{"formula": "Zn3Cd3Se2Te4", "sg": "P3m1, #156", "case": "+1% uniaxial strain along [1-100]", "xc": "PBE", "computed smallest valence-to-conduction band gap at the same k-point [eV]": 0.191}
{"formula": "SnTi2CaO6", "sg": "Fm-3m, #225", "case": "on the lattice of PbTi2SnO6", "xc": "PBE", "computed smallest valence-to-conduction band gap at the same k-point [eV]": 1.598}
{"formula": "InGaPAs", "sg": "R3m", "xc": "HSE06", "computed smallest valence-to-conduction band gap at the same k-point [eV]": 0.908}
{"formula": "ZrSc2MgO6", "sg": "P21/c, #14", "xc": "PBEsol", "computed smallest valence-to-conduction band gap at the same k-point [eV]": 4.032}
{"formula": "Mg2NaKAs2", "sg": "P4mm, #99", "case": "+3% biaxial strain in the (100) plane", "xc": "HSE03", "computed smallest valence-to-conduction band gap at the same k-point [eV]": 1.258}
{"formula": "AlGaN2", "sg": "Pm, #6", "case": "+2.4% biaxial strain in the (010) plane", "xc": "PBEsol", "computed smallest valence-to-conduction band gap at the same k-point [eV]": 2.465}
{"formula": "zabuyelite (Li2CO3)", "sg": "C2/c", "case": "+0.8% biaxial strain in the (001) plane", "xc": "rev-vdW-DF2", "computed smallest valence-to-conduction band gap at the same k-point [eV]": 5.065, "measured": "unstrained Li2CO3 (C2/c): optical gap = 7.5 eV (roughly, between 7.1 and 7.6 eV by the onset's assumed shape, at 295 K, by reflection electron energy loss spectroscopy)"}
{"formula": "MoSSe", "sg": "P63mc, #186", "xc": "HSE06", "computed smallest valence-to-conduction band gap at the same k-point [eV]": 2.096}
{"formula": "Mg4SnGeSi2N8", "sg": "P1", "case": "+2% uniaxial strain along [001]", "xc": "HSE06+D3(BJ)", "computed smallest valence-to-conduction band gap at the same k-point [eV]": 4.123}
{"formula": "TaBiPb2O6", "sg": "Amm2, #38", "case": "+3.38% shear strain between [001] and [100]", "xc": "LDA", "computed smallest valence-to-conduction band gap at the same k-point [eV]": 1.678}
{"formula": "Ba3WS6", "sg": "Fm-3m", "xc": "PW91", "remark": "doubtful: the gap is so narrow that the bands may be crossed or inverted", "computed smallest valence-to-conduction band gap at the same k-point [eV]": 0.175}
{"formula": "GaCsS2-mC16", "case": "+2.4% biaxial strain in the (001) plane", "xc": "HSE06@PBE", "computed smallest valence-to-conduction band gap at the same k-point [eV]": 3.957}
{"formula": "cubic La2O3", "sg": "Ia-3", "xc": "optB88-vdW", "computed smallest valence-to-conduction band gap at the same k-point [eV]": 3.618, "measured": "La2O3 (C-form, Ia-3): optical gap = 5.6 eV (film, onset of strong absorption, UV absorption edge)"}
{"formula": "BiSbI6", "case": "ultrathin sheet, -1% uniaxial strain along a shortest lattice vector", "xc": "HSE06", "computed smallest valence-to-conduction band gap at the same k-point [eV]": 3.043}
{"formula": "AlSbO4", "sg": "P3121, #152", "xc": "HSE06@PBE", "computed smallest valence-to-conduction band gap at the same k-point [eV]": 4.503}
{"formula": "MgSiO3", "sg": "R3c", "xc": "GW (G0W0@PBE)", "computed smallest valence-to-conduction band gap at the same k-point [eV]": 7.802, "measured": "MgSiO3 (enstatite, Pbca): band gap = 8.8 eV (300 K, normal-incidence specular reflectance)"}